r²SCAN+D3 predicts that M-type hexaferrite BaFe₁₂O₁₉ (remark: D3 may have made this false) has a spin moment of Fe of 3.81 μB and a spin moment of O of 0.42 μB. Experimentally, it has an ordered moment of 4.27 μB (single crystal, for Fe, 4 K, single-crystal neutron diffraction).

B3LYP gives tetragonal FeTe in P4/nmm a spin moment of Fe of 3.30 μB. As measured, it has an ordered moment of 2 μB (for Fe, approximate, slightly off-stoichiometric).

revPBE predicts that hexagonal FeGe in P6/mmm has a spin moment of Fe of 1.58 μB. As measured, it has an ordered moment of 1.5 μB (B35-type hexagonal kagome (CoSn type), single crystal, for Fe, neutron scattering).

PBE gives La₄FeSb₂S₁₀ in No. 57 a spin moment of Fe of 3.01 μB.

HSE06+D3 predicts that Fe₂BP₃O₁₂ in No. 176 has a spin moment of Fe of 4.04 μB.

BEEF-vdW gives szomolnokite (FeSO₄·H₂O) in No. 15 a spin moment of Fe of 3.40 μB.

r²SCAN0 predicts that orthoferrite TbFeO₃ (remark: 4f moments left out) has a spin moment of Fe of 4.06 μB. Experiment gives TbFeO3 (Pnma) an ordered moment of 4.8 μB (for Fe, 97 K).

PBE+U predicts that spinel FeCr2S4 in Fd-3m has a spin moment of Fe of 3.41 μB and a spin moment of Cr of 2.99 μB. In the lab, it shows an ordered moment of 4.2 μB (powder, for Fe, neutron diffraction) and an ordered moment of 2.9 μB (for Cr, at 4.2 K, by neutron diffraction, on a powder).

r²SCANh predicts that full-Heusler Fe₂MnSi has a spin moment of Fe of 2.24 μB and a spin moment of Mn of 3.42 μB. In the lab, Fe2MnSi (Fm-3m) shows an ordered moment of 2.3 μB (L2_1 full Heusler, for Mn, neutron diffraction).

HSE06 predicts that lanthanum orthoferrite (LaFeO₃) has a spin moment of Fe of 3.97 μB. As measured, it has an ordered moment of 4.6 μB (orthorhombic perovskite, for Fe).

revPBE gives CuFeSe2 in P-42m a spin moment of Fe of 2.92 μB.

r²SCANh gives orthoferrite SmFeO₃ (remark: 4f moments left out) a spin moment of Fe of 3.92 μB. As measured, it has an ordered moment of 3.692 μB (single crystal, for Fe, single-crystal neutron diffraction at 300 K).

optB88-vdW predicts that FeSO4 in Pnma has a spin moment of Fe of 3.31 μB. Experimentally, FeSO4 (orthorhombic, Cmcm) has an ordered moment of 4.1 μB (for Fe, 4.2 K).

PBEsol predicts that wolframite-type FeWO₄ has a spin moment of Fe of 3.23 μB. Experiment gives it an ordered moment of 4.75 μB (for Fe, at 30 K, by neutron diffraction, on a powder).

r²SCAN+D4 predicts that TbIG (Tb₃Fe₅O₁₂) (remark: 4f moments left out) has a spin moment of Fe of 3.83 μB.

r²SCANh gives almandine (Fe₃Al₂Si₃O₁₂) a spin moment of Fe of 3.57 μB.